First-principles data

We ran GGA-PBEsol on cubic Au3Zn (space group No. 221) and found that its compression modulus is 159 GPa.
We ran revPBE+U on CuInO2 (space group R3m) and found that its volume per atom is 15.2 Å³/atom. When CuInO2 (R-3m) is measured, the volume is 13.60 Å³/atom (diffraction).